Computed values

crystal, symmetry, case, theory, result, measured
CuGeAsSe, R3m, "(11-20) surface, 5.9 Å film", vdW-DF2, work function 5.3 eV, -
(100)-oriented SrPtAs surface, I41md, 12.8 Å slab, DFT-HSE06, calculated electronic band gap 0.0 eV, "bulk SrPtAs (P63/mmc): band gap = 0 eV (a metal, no gap)"